At the r2SCAN level, rhombohedral GeSe shows a G<sub>VRH</sub> of 21.79 GPa, a Hill-averaged Young's modulus of 53.37 GPa, an elastic stiffness c11 of 97.02 GPa, an elastic stiffness c12 of 27.88 GPa and an elastic stiffness c13 of 22.89 GPa.

According to PBE, SrAl<sub>2</sub>ZrO<sub>6</sub> [Imm2] has a longest Al–neighbour distance in the first coordination sphere of 2.066 Å.

According to revPBE, Ge<sub>3</sub>Sn<sub>3</sub>Si<sub>2</sub> [Cm] has a computed band gap of 0.00 eV.

According to LDA, WO<sub>2</sub>Cl<sub>2</sub> [Pmc2<sub>1</sub>] (-2% uniaxial strain along [100]) (remark: doubtful) has a direction-averaged hole mass m<sub>h</sub> (harmonic mean) of 1.650 m_e.

At the PBE0 level, orthorhombic SiSe2 [Ibam] shows a computed band gap of 3.17 eV. As measured, SiSe2 (phase not stated) has a band gap of 2.4 eV.

At the PBEsol level, Nb<sub>2</sub>AsP [Cm] (-4.5% uniaxial strain along [100], other dimensions held) shows a DOS within ~0.4 eV of E<sub>F</sub> of 0.240 states/eV per atom, an E(ε) − E(0) of 30.16 meV/atom and a stress along the uniaxial loading direction (positive for tension) of -13.60 GPa.

At the GFN1-xTB (tight binding) level, GaB<sub>7</sub>N<sub>4</sub>As<sub>4</sub> [Pmm2] shows a softest optical mode frequency at q = 0 (negative if unstable) of -230.9 cm⁻¹.

According to SevenNet-0 (machine-learned potential), Ba2SnRuO6 [P4/mmm] has a softest optical mode frequency at q = 0 (negative if unstable) of 81.91 cm⁻¹.

At the PBE level, ThCr2Si2-type LaCo<sub>2</sub>P<sub>2</sub> [I4/mmm] (remark: doubtful: it includes the strain energy of another functional's geometry) shows a ΔE<sub>f</sub> of -0.94 eV/atom.

According to PBE, K<sub>3</sub>Au<sub>3</sub>Sb<sub>2</sub> [R-3m] (-1.5% uniaxial strain along [0001]) has a computed band gap of 1.05 eV.

At the PBE level, CuGaSiO4 [Cc] (+3% biaxial strain in the (001) plane, other dimensions held) shows a softest optical mode frequency at q = 0 (negative if unstable) of 89.37 cm⁻¹.

According to PBE, NbN [Fm-3m] has a V/N of 10.7 Å³ per atom. Measurements on it find a volume of 10.50 Å³/atom (diffraction).

According to PBE+D3(BJ), HfZrCl<sub>8</sub> [P2] (+1% biaxial strain in the (001) plane) has an E(ε) − E(0) of 0.278 meV/atom and a mean in-plane stress (negative in compression) of 0.319 GPa.

According to r2SCAN, BaPbZrHfO<sub>6</sub> [I-4] has a direction-averaged hole mass m<sub>h</sub> (harmonic mean) of 1.186 m_e.

At the PBE0@PBE level, β-Mg2P2O7 [C2/m] (+1.6% biaxial strain in the (001) plane) shows a computed direct gap E<sub>g</sub>,dir of 8.323 eV.

At the LDA level, Tl2CdSnTe4 [I-42m] (+1.5% uniaxial strain along [110]) (remark: doubtful) shows a conduction-band effective mass of 0.17 m_e.

At the PBE0@PBE level, 2H-SiC (+1% biaxial strain in the (0001) plane) shows a computed direct gap E<sub>g</sub>,dir of 5.551 eV. As measured, unstrained SiC (cubic, F-43m) has a smallest direct gap of 6.0 eV (300 K).

At the optB88-vdW level, B2 FeRh [Pm-3m] shows a DOS within ~0.2 eV of E<sub>F</sub> of 1.117 states/eV per atom, an avg. Fermi velocity v<sub>F</sub> of 2.873 10⁵ m/s, a spin polarization P close to the Fermi level of -75.77 %, a G<sub>VRH</sub> of 72.88 GPa, a Hill-averaged Young's modulus of 195.3 GPa and an elastic stiffness c11 of 260.4 GPa. In the lab, FeRh (Pm-3m) shows a Young's modulus of 170 GPa (measured Young's modulus).

According to vdW-DF-cx, Ni<sub>2</sub>Ag<sub>3</sub>Cu<sub>2</sub>Ga [Pmmm] (remark: doubtful: it includes the strain energy of another functional's geometry) has a ΔE<sub>f</sub> of 0.03 eV/atom.

At the PBE level, NbWSe<sub>4</sub> [Cmmm] shows a computed band gap of 0.00 eV.

At the PBEsol level, HfSnO<sub>4</sub> [Cmmm] (+0.5% biaxial strain in the (001) plane) shows a lattice constant a of 6.819 Å, a length of lattice vector b of 6.869 Å, a unit-cell edge length c of 3.189 Å, a crystal density of 8.031 g/cc, a mean NN distance of 2.077 Å and a min. Hf–1NN distance of 2.079 Å.

According to PBE, YScO<sub>3</sub> [P2/m] has a min. O–1NN distance of 2.030 Å and a longest O–neighbour distance in the first coordination sphere of 2.882 Å.

At the HSE03 level, Al<sub>2</sub>NP [R3m] (+2% biaxial strain in the (0001) plane) shows a computed direct gap E<sub>g</sub>,dir of 0.202 eV.

According to PBE, PdPt<sub>2</sub>Te<sub>3</sub> [Cmc2<sub>1</sub>] has a lattice constant a of 4.258 Å, a length of lattice vector b of 22.24 Å, a unit-cell edge length c of 5.679 Å, a crystal density of 10.86 g/cc, a mean NN distance of 2.803 Å and a min. Pd–1NN distance of 2.806 Å.

According to PBEsol, MgCaO<sub>2</sub> [R-3m] (+1% biaxial strain in the (11-20) plane) has a V/N of 11.6 Å³ per atom.

At the LDA level, PbRu<sub>2</sub>SnO<sub>6</sub> [P4/mmm] (at 8 GPa) shows a DOS within ~0.2 eV of E<sub>F</sub> of 0.913 states/eV per atom.

At the PET-OMAD-S (machine-learned potential) level, NbVN2 [P-6m2] shows a V/N of 9.6 Å³ per atom.

At the PBE level, HfWSi<sub>2</sub> [Pmmm] (at 3 GPa) shows a DOS within ~0.2 eV of E<sub>F</sub> of 0.532 states/eV per atom and an avg. Fermi velocity v<sub>F</sub> of 5.377 10⁵ m/s.

At the SevenNet-l3i5 (machine-learned potential) level, PtNi<sub>3</sub>Pd<sub>2</sub>Si<sub>2</sub> [Pm] shows a softest optical mode frequency at q = 0 (negative if unstable) of 89.79 cm⁻¹.

According to PBEsol, Sc<sub>2</sub>YInN<sub>4</sub> [Pmm2] has a V/N of 12.3 Å³ per atom.

At the PET-OMat-S (machine-learned potential) level, Al4AsPSb2 [Fmm2] shows a V/N of 25.9 Å³ per atom.

According to PBEsol, Cs4PdNiSb4 [C2/m] has a ΔE<sub>f</sub> of -0.43 eV/atom.